Task: estimate the r2SCAN result for Li2BAsO4 (space group Cc).
Answer: density 2.42 g/cm³ and cohesive energy 5.06 eV/atom

Q: What does r2SCAN give for VSb (space group Cmcm)?
A: The magnetic moment is 0.0 μB/atom.

Task: estimate the r2SCAN+rVV10 result for KMgAlF6 (space group Imma).
Answer: formation energy -3.7 eV/atom

Task: estimate the HSE06 result for Cs2Mg2W3O12 (space group P213).
Answer: theoretical least direct gap 6.41 eV

Q: What does r2SCAN give for Sc2Sn7 (space group I-4m2)?
A: The width of the hyperbolic range of photon energy is 0.00 eV, the chroma C* is 4, the lightness L* is 87, the redness a* is 0.00, the yellowness b* is 4 and the least plasma energy over polarisations is 2.16 eV.

Task: estimate the r2SCAN result for BaU4O12 (space group Im-3m).
Answer: density 7.03 g/cm³, energy above competing phases 50 meV/atom and cohesive energy 6.80 eV/atom

Task: estimate the r2SCAN+rVV10 result for Sr2Zn2Br (space group P63/mmc).
Answer: volume 29 Å³/atom

Q: What does HSE06+D3 give for NH4GaH3Br (space group P63mc)?
A: The formation energy is -0.3 eV/atom.

Task: estimate the HSE06 result for Ba2Ag2O (space group Ibam).
Answer: density 5.18 g/cm³

Q: What does r2SCAN with spin-orbit coupling give for wurtzite CuI?
A: The spin splitting at the conduction edge in r2SCAN is 0.000 meV, the spin splitting at the valence edge in r2SCAN is 0.000 meV, the split-off energy of the valence edge in r2SCAN is 0.374 eV, the linear coefficient of the conduction edge's spin splitting in r2SCAN is 0.03 eV Å and the linear coefficient of the valence edge's spin splitting in r2SCAN is 0.00 eV Å.

Q: What does r2SCAN give for LaOBr (space group P4/nmm)?
A: The static dielectric constant is 15.
In experiments on LaOBr (tetragonal layered, P4/nmm), the static permittivity is 9 (nanostructure, along c, 300 K, Dirac point shift in dual-gated graphene field-effect devices).

Q: What does PBE give for Mg5HgIn3Al (space group R3m)?
A: The magnetic moment is 0.0 μB/atom.

Task: estimate the r2SCAN result for HgSiO3 (space group R-3).
Answer: electron effective mass 0.22 m_e

Task: estimate the r2SCAN result for CuScTe2 (space group P3m1).
Answer: density 5.82 g/cm³, energy above competing phases 32 meV/atom and cohesive energy 4.01 eV/atom

Q: What does r2SCAN+rVV10 give for B2 NaCl (space group Pm-3m)?
A: The formation energy is -2.0 eV/atom.
Experimentally, NaCl (Fm-3m) has a formation enthalpy of -411.15 kJ/mol (298.15 K).

Q: What does r2SCAN, harmonic give for half-Heusler TiCoSb (element: Sb)?
A: The lowest optical phonon at Γ (negative if imaginary) by r2SCAN is 237 cm⁻¹, the highest phonon at Γ without the LO shift by r2SCAN is 261 cm⁻¹, the lowest phonon among the waves that double the cell (negative if imaginary) by r2SCAN is 111 cm⁻¹, the most imaginary phonon (negative, or 0 if there is none) by r2SCAN is 0 cm⁻¹, the top of the phonon spectrum by r2SCAN is 329 cm⁻¹ and the mean phonon frequency by r2SCAN is 211 cm⁻¹.
Experiment gives it a highest zone-centre phonon of 264 cm⁻¹ (half-Heusler, 300 K, Raman spectroscopy).